Computed values

cubic ordered Ga0.75Al0.25N [P-43m] by HSE06 -> computed band gap 3.63 eV; vs lab value: Ga0.75Al0.25N (alloy, amorphous): optical gap 4.1 eV (film, from transmission cutoff near 300 nm, UV-visible transmission)
rhombohedral NaLi2O3 [R32] by AM05 -> computed band gap 1.77 eV
monoclinic ordered Cs0.5KRb0.5AuP [Pm], +2% (001) biaxial strain by PBEsol -> computed band gap 0.92 eV
monoclinic Ca3MgC6 [Pm] by DD-PBE0 -> computed band gap 2.09 eV
rhombohedral La2Sc2InN5 [R3m], cell parameters taken from Y2Sc2InN5 by r2SCAN+D3(BJ) -> computed band gap 0.46 eV
scheelite-type LuVO4, +1.2% (110) biaxial strain by r²SCAN -> computed band gap 2.89 eV; vs lab value: unstrained LuVO4 (I41/amd): band gap 3.76 eV (optical absorption)
rhombohedral ordered Ba2AsBr0.5I0.5 [R-3m] by HSE06 -> computed band gap 1.87 eV
rhombohedral Zn2Ga3ScO8 [R-3m], cell parameters taken from Zn2Ga3AlO8 by B1WC -> computed band gap 4.57 eV
rhombohedral CdGa4Sb4Te [R3m] by HSE06 -> computed band gap 0.67 eV; vs lab value: CdGa4Sb4Te (alloy, F-43m): band gap 0.8 eV (300 K, handbook value)
tetragonal Sc4Bi3SbSe4 [I4mm] by PBEsol -> computed band gap 0.00 eV
rhombohedral Ge2Si3C2 [R3m], under an applied pressure of 4 GPa by PBEsol -> computed band gap 0.00 eV
orthorhombic NbVN2 [Imm2], uniaxially strained by -1.2% along [001] by HSE06 -> computed band gap 0.00 eV
tetragonal RbCl2F [P4/mmm], under uniaxial strain of +1% in the [100] direction, other dimensions fixed by vdW-DF-C09 -> computed band gap 1.98 eV
β-Y2Si2O7 by BEEF-vdW -> computed band gap 5.03 eV
orthorhombic Na2HgSiS2Se2 [Fmm2] by HISS+SOC -> computed band gap 2.17 eV
wolframite-type ScNbO4 [P2/c] by HSE06 -> computed band gap 5.13 eV; vs lab value: band gap 4.8 eV (monoclinic wolframite-type, powder, UV-vis diffuse reflectance)
tetragonal RbN3 [P4/mmm], cell parameters taken from CsN3 by MS0 -> computed band gap 4.06 eV
La3CuN [P4/mmm] by LDA -> computed band gap 0.00 eV
Ga5AlN4Sb2 [Pmm2] by HSE06 -> computed band gap 0.00 eV
rhombohedral NaYSSe [R3m] by HSE06 -> computed band gap 2.89 eV
LaZr3N4 [Pm-3m] by HSE06 -> computed band gap 0.00 eV
Pb3SnSe2Te2 [R3m] by mBEEF -> computed band gap 0.48 eV
CdZn5Se6 [P3m1] by HSE06 -> computed band gap 1.98 eV; vs lab value: CdZn5Se6 (alloy, F-43m): band gap 2.43 eV (295 K, free-exciton photoluminescence)
orthorhombic Ti2Nb2CN3 [Amm2] by HISS -> computed band gap 0.00 eV
rhombohedral ordered NaMg0.5Hg0.5F3 [R3], under uniaxial strain of +1% in the [1-100] direction, other dimensions fixed by HSE06 -> computed band gap 5.00 eV
orthorhombic HfSi2GeS8 [Cmm2] by TASK -> computed band gap 0.00 eV
tetragonal KAlSe2 [I-42d] by DSH -> computed band gap 4.58 eV
hexagonal PtZn3 [P-6m2] by optPBE-vdW -> computed band gap 0.00 eV
hexagonal ordered Si0.5Ge0.5 [P63/mmc] by HSE06 -> computed band gap 0.00 eV; vs lab value: Si0.5Ge0.5 (alloy, amorphous): optical gap 1.45 eV (film, hydrogenated a-Si,Ge:H, about 50 at.% Ge, glow discharge, Tauc plot)
tetragonal B3N2As [I-4m2], uniaxially strained by -1.2% along [001] by PBEsol+D3(BJ) -> computed band gap 0.79 eV
Ga3P2As [P3m1], -0.75% biaxial strain in the (0001) plane by GW (G0W0@PBE) -> computed band gap 1.77 eV
InGa3P3Sb [Pm] by HSE06 -> computed band gap 0.56 eV